Computed values

| crystal | space group | method | cell volume per atom [Å3/atom] | experiment |
|---|---|---|---|---|
| LiMgAs | F-43m, No. 216 | HSEsol | 19.2 | - |
| EuBeH4 | Cmcm, No. 63 | PBE | 10.9 | - |
| SnRuS | P2_1/c, No. 14 | PBE | 19.3 | - |
| NaCrTi3O8 | Cm | r2SCAN+U | 11.1 | - |
| Cr2GeO6 | P2_1, No. 4 | r2SCAN+U+rVV10 | 9.4 | - |
| Hf2MnFe4Ir | Fd-3m | r2SCAN | 14.6 | - |
| Ni6CuAl | P4/mmm | r2SCAN | 10.8 | - |
| HSBr | P21 | r2SCAN+D4 | 20.6 | - |
| PbAuF3 | I4/mmm, No. 139 | HSE06 | 17.9 | - |
| NaPt4Si4 | I422, No. 97 | r2SCAN | 17.7 | - |
| MgClF | P4/nmm, No. 129 | r2SCAN | 15.4 | - |
| CsNO2 | P3_121, No. 152 | r2SCAN+rVV10 | 19.9 | - |
| TlSnSbO6 | P-42_1m, No. 113 | r2SCAN+rVV10 | 12.6 | - |
| Tl2Cu2SnSe4 | C222, No. 21 | HSE06 | 26.8 | - |
| TlFePdF6 | Pmmm, No. 47 | r2SCAN+U | 15.6 | - |
| CaGaGe | P6_3/mmc, No. 194 | PBEsol | 21.5 | volume = 22.31 Å³/atom (diffraction) |